## rock-salt rubidium fluoride (Fm-3m), P = 2 GPa
GGA-PBEsol results
bulk modulus B_0: 39 GPa
lab value: RbF (rock salt, Fm-3m) at ambient pressure: bulk modulus 28.02 GPa (single crystal, 300 K, adiabatic, ultrasonic pulse)

## lithium antimonide (Fm-3m), +0.5% strain applied along the [111] axis
r²SCAN results
V/N: 17.5 A^3/atom
lab value: unstrained Li3Sb (Fm-3m): volume 17.64 Å³/atom (diffraction)